We ran GGA-PBEsol on SrCo2As2 (strontium cobalt arsenide) (I4/mmm) and found that its cell parameter a is 3.910 Å, its c-axis length is 11.48 Å, its density is 6.723 g/cm3 and its mean nearest-neighbor separation is 2.488 Å. Experimentally, it has a = 3.947, c = 11.801 Å (295 K, laboratory powder X-ray diffraction).

We ran PBE+D3(BJ) on W4Se7Te (P3m1) (+2% biaxial strain in the (0001) plane) and found that its cell parameter a is 3.373 Å, its c-axis length is 25.63 Å, its density is 9.311 g/cm3, its mean nearest-neighbor separation is 2.566 Å, its shortest Te nearest-neighbour distance is 2.714 Å and its longest Te bond length in the first coordination shell is 2.714 Å.

When ZrAgTeSe (R3m) (at 2 GPa) is calculated with GGA-PBEsol, the cell parameter a is 3.738 Å, the c-axis length is 22.03 Å, the density is 7.581 g/cm3, the mean nearest-neighbor separation is 2.778 Å, the shortest Te nearest-neighbour distance is 2.888 Å and the longest Te bond length in the first coordination shell is 2.940 Å.

We ran GGA-PBE on CoAuC2Se2 (Pc) (-1% biaxial strain in the (001) plane) and found that its cell parameter a is 5.370 Å, its b-axis lattice constant is 5.570 Å, its c-axis length is 5.437 Å, its density is 8.944 g/cm3, its mean nearest-neighbor separation is 1.994 Å and its shortest C nearest-neighbour distance is 1.937 Å.

When a free-standing 2D crystal of PbSn3O4 (lead tin oxide) is calculated with GGA-PBEsol, the cell parameter a is 4.067 Å, the b-axis lattice constant is 7.149 Å, the mean nearest-neighbor separation is 2.196 Å and the thickness d from the bottommost to the topmost atom is 2.408 Å.

We ran GGA-PBEsol on osmium (P63/mmc) (at 5 GPa) and found that its cell parameter a is 2.719 Å, its c-axis length is 4.297 Å, its density is 22.97 g/cm3, its mean nearest-neighbor separation is 2.661 Å, its shortest Os nearest-neighbour distance is 2.661 Å and its longest Os bond length in the first coordination shell is 2.719 Å. In experiments on Os (hcp, P63/mmc) at ambient pressure, the density is 22.4 g/cm³ (298 K). In experiments on Os (hexagonal, P63/mmc) at ambient pressure, a = 2.73 Å.

When CdZnSSe (P3m1) is calculated with GGA-PBE, the cell parameter a is 4.089 Å, the c-axis length is 6.833 Å, the density is 4.848 g/cm3 and the mean nearest-neighbor separation is 2.485 Å.

We ran GGA-PBEsol on KNCO (R3m) and found that its cell parameter a is 4.142 Å, its c-axis length is 15.93 Å, its density is 1.707 g/cm3 and its mean nearest-neighbor separation is 1.599 Å.

When PtS2 (P-3m1) (+2% uniaxial strain along [1-100]) is calculated with PBE+D3(BJ), the cell parameter a is 3.628 Å, the c-axis length is 4.627 Å, the density is 8.271 g/cm3, the mean nearest-neighbor separation is 2.393 Å, the shortest Pt nearest-neighbour distance is 2.393 Å and the longest Pt bond length in the first coordination shell is 2.408 Å. In the lab, unstrained PtS2 (CdI2 type, P-3m1) shows a = 3.544, c = 5.029 Å. In the lab, unstrained PtS2 (hexagonal, P-3m1) shows a density of 7.66 g/cm³ (powder).

When AgGaOS (R3m) is calculated with GGA-PBEsol, the cell parameter a is 3.259 Å, the c-axis length is 18.40 Å, the density is 6.641 g/cm3 and the mean nearest-neighbor separation is 2.302 Å.

We ran GGA-PBE on LuGa3O6 (lutetium gallium oxide) (Cm) (+2.4% biaxial strain in the (010) plane) and found that its cell parameter a is 13.14 Å, its b-axis lattice constant is 3.166 Å, its c-axis length is 6.172 Å, its density is 6.369 g/cm3, its mean nearest-neighbor separation is 1.926 Å and its shortest Lu nearest-neighbour distance is 2.139 Å.

When HfTi3N4 (hafnium titanium nitride) (R-3m) (-1% uniaxial strain along [0001]) is calculated with r²SCAN, the cell parameter a is 3.066 Å, the c-axis length is 29.52 Å, the density is 7.839 g/cm3, the mean nearest-neighbor separation is 2.147 Å, the shortest Ti nearest-neighbour distance is 2.130 Å and the longest Ti bond length in the first coordination shell is 2.158 Å.

When TiWO5 (titanium tungsten oxide) (Amm2) (-1.2% biaxial strain in the (001) plane) is calculated with r²SCAN, the cell parameter a is 3.717 Å, the b-axis lattice constant is 3.757 Å, the c-axis length is 12.83 Å, the density is 5.776 g/cm3, the mean nearest-neighbor separation is 1.867 Å and the shortest O nearest-neighbour distance is 1.801 Å.

We ran GGA-PBEsol on Ga7PAs5Sb (R3m) and found that its cell parameter a is 4.027 Å, its c-axis length is 69.11 Å, its density is 5.210 g/cm3 and its mean nearest-neighbor separation is 2.444 Å.

We ran GGA-PBE on ZrTi3O8 (zirconium titanium oxide) (P1) (+0.5% biaxial strain in the (001) plane) and found that its cell parameter a is 3.901 Å, its b-axis lattice constant is 5.706 Å, its c-axis length is 7.683 Å, its density is 4.011 g/cm3, its mean nearest-neighbor separation is 1.932 Å and its shortest O nearest-neighbour distance is 1.866 Å.

We ran GGA-PBE on Tb5Ni2In4 intermetallic (Pbam) and found that its cell parameter a is 8.030 Å, its b-axis lattice constant is 18.00 Å and its c-axis length is 3.611 Å. Experimentally, it has a = 7.907 Å (130 K, neutron powder diffraction, on the paper's own axes).

We ran GGA-PBEsol on MnFeNi6 intermetallic (P4/mmm) (-0.75% biaxial strain in the (110) plane) and found that its cell parameter a is 3.492 Å, its c-axis length is 13.92 Å, its density is 9.056 g/cm3, its mean nearest-neighbor separation is 2.448 Å, its shortest Mn nearest-neighbour distance is 2.454 Å and its longest Mn bond length in the first coordination shell is 2.491 Å.

We ran rVV10 on WMoO6 (Pm) (-3% biaxial strain in the (001) plane) and found that its cell parameter a is 3.759 Å, its b-axis lattice constant is 3.633 Å, its c-axis length is 7.662 Å, its density is 6.114 g/cm3, its mean nearest-neighbor separation is 1.786 Å and its shortest O nearest-neighbour distance is 1.685 Å.

We ran DFT-LDA on CdSiBi2 (P3m1) and found that its cell parameter a is 4.497 Å, its c-axis length is 7.460 Å, its density is 7.097 g/cm3 and its mean nearest-neighbor separation is 2.703 Å.

We ran GGA-PBEsol on Mn6PtAl2 intermetallic (P-62m) (at 5 GPa) (remark: doubtful) and found that its cell parameter a is 6.867 Å, its c-axis length is 2.537 Å, its density is 9.276 g/cm3, its mean nearest-neighbor separation is 2.406 Å, its shortest Pt nearest-neighbour distance is 2.444 Å and its longest Pt bond length in the first coordination shell is 2.537 Å.

We ran PBE+D3(BJ) on As2Se3 (C2/m) (-2% biaxial strain in the (100) plane) and found that its cell parameter a is 13.41 Å, its b-axis lattice constant is 3.673 Å, its c-axis length is 9.095 Å, its density is 5.757 g/cm3, its mean nearest-neighbor separation is 2.530 Å and its shortest Se nearest-neighbour distance is 2.462 Å. Experiment gives As2Se3 (C2/m) a = 13.37, b = 3.73, c = 9.31 Å (powder, diffraction, on the paper's own axes). Experiment gives unstrained As2Se3 (amorphous) a density of 4.62 g/cm³ (bulk glass).

We ran GGA-PBEsol on TaZrCN (P3m1) (-2.4% uniaxial strain along [1-100]) and found that its cell parameter a is 3.012 Å, its c-axis length is 5.782 Å, its density is 10.72 g/cm3, its mean nearest-neighbor separation is 2.230 Å, its shortest N nearest-neighbour distance is 2.219 Å and its longest N bond length in the first coordination shell is 2.323 Å.

When LaYAl2O6 (lanthanum yttrium aluminum oxide) (Imm2) is calculated with r²SCAN, the cell parameter a is 5.297 Å, the b-axis lattice constant is 7.481 Å, the c-axis length is 5.318 Å, the density is 5.954 g/cm3 and the mean nearest-neighbor separation is 1.983 Å.

When HgPBr (Cm) (-1.5% biaxial strain in the (001) plane) is calculated with PBE+D3(BJ), the cell parameter a is 7.511 Å, the b-axis lattice constant is 4.316 Å, the c-axis length is 5.743 Å, the density is 6.191 g/cm3, the mean nearest-neighbor separation is 2.377 Å and the shortest Hg nearest-neighbour distance is 2.511 Å.